Calculated properties

compound  symmetry  case  functional  remark  result  lab value
CaNTe₃  R3̄, no. 148  -  PBE+D3(BJ)  -  atomic volume 27.7 Å³ per atom  -
Sc₄Al₃Ru  Im3̄m, no. 229  -  PBEsol  -  bulk modulus 100 GPa  -
Fe₃Co₅  Amm2, no. 38  -  PBEsol  -  magnetization M 1.89 Bohr magnetons per atom  -
VNbO₄  I4̄m2, no. 119  AFM stacking of FM (001) layers  PBEsol  doubtful  DOS within ~0.4 eV of E_F 0.532 states/eV per atom  -
alpha-Sn  Fd3̄m, no. 227  -  PBE+D3  -  DOS within ~0.2 eV of E_F 0.075 states/eV per atom  -
SrCaW₂O₆  P4/mmm, no. 123  -  PET-OMAD-S (machine-learned potential)  -  atomic volume 12.4 Å³ per atom  -
ZnTiO₃  Pna2₁, no. 33  (001)-plane biaxial strain: +1.5%  rigid-ion Morse (force field)  doubtful  atomic volume 10.2 Å³ per atom  -
Pb₂FeTaO₆  P4/mmm, no. 123  -  PBE  not the ground state; doubtful: it includes the strain energy of another functional's geometry  ΔH_f -1.79 eV atom⁻¹  -
TiIrCo₂Si₄  Pm, no. 6  8 GPa  PBEsol  -  lattice constant a 5.046 Å; b-axis length 3.648 Å; cell length c 5.632 Å; density 8.195 g/cm3; average distance from each atom to its closest neighbor 2.382 Å; shortest Ti–neighbor distance in the first coordination shell 2.470 Å  -
AgWO₃  Pm3̄m, no. 221  -  PBE  -  polycrystalline longitudinal sound velocity 5.726 km/s; S-wave velocity of the polycrystalline material 2.618 km/s; Debye temperature (elastic) 383.5 K  -
rock-salt PbTe  Fm3̄m, no. 225  (001)-plane biaxial strain: -1%  GW (G₀W₀@PBEsol)  -  calculated band gap 1.01 eV  unstrained PbTe (Fm-3m): band gap 0.3 eV (approximate)
KHF₂  I4/mcm, no. 140  (110)-plane biaxial strain: +1.2%  LDA  without LO-TO splitting  highest-frequency Γ mode without LO–TO splitting 1754 cm⁻¹  unstrained KHF2 (I4/mcm): highest zone-centre phonon 1450 cm⁻¹ (infrared absorption between 90 and 293 K)
InGa₂As₃  P3m1, no. 156  -  PBEsol  without LO-TO splitting  highest-frequency Γ mode without LO–TO splitting 254 cm⁻¹  -
Ca₃CTe  Pm3̄m, no. 221  -  rSCAN  -  atomic volume 25.2 Å³ per atom  -
HfMn2  P63/mmc  -  PBEsol+SOC  -  DOS within ~0.4 eV of E_F 1.261 states/eV per atom  -
MgScSe₂I  I4̄m2, no. 119  -  PBEsol  -  calculated minimum direct band gap 1.777 eV  -
PbMg₅S₃Se₃  Cm, no. 8  4 GPa  r2SCAN  doubtful  harmonic average of the effective mass of holes over crystal directions 1.061 mₑ  -
Cd₃BeS₂Se₂  P3m1, no. 156  -  PBEsol+U  -  electron effective mass m* 0.13 mₑ  -
Sn₃SiO₈  R3̄, no. 148  (0001)-plane biaxial strain: +2.4%  HSE06@PBE  -  calculated band gap 2.53 eV  -
LaTaO₄  P4̄m2, no. 115  -  RPBE  doubtful: it includes the strain energy of another functional's geometry  ΔH_f -2.65 eV atom⁻¹  -
Ta₆GaSn  P6̄m2, no. 187  -  PBE  -  density 14.36 g/cm3; average distance from each atom to its closest neighbor 2.876 Å; lattice constant a 5.931 Å; cell length c 4.837 Å; mean Ta-site bond distance (CN = 12) 2.961 Å  -
B₃NSb₂  P3m1, no. 156  -  HSE06  -  calculated band gap 0.00 eV  -
Mg₄Zn₃O₇  Cm, no. 8  -3% [001] uniaxial strain  PBEsol  -  electron effective mass m* 0.28 mₑ  -
LiInTe₂  P3m1, no. 156  -  LDA  doubtful  arithmetic mean of the Voigt and Reuss shear moduli 8.23 GPa; Hill-averaged Young's modulus 22.43 GPa; single-crystal elastic constant C11 45.84 GPa; single-crystal elastic constant C12 30.22 GPa; single-crystal elastic constant C13 14.57 GPa; single-crystal elastic constant C33 40.76 GPa  -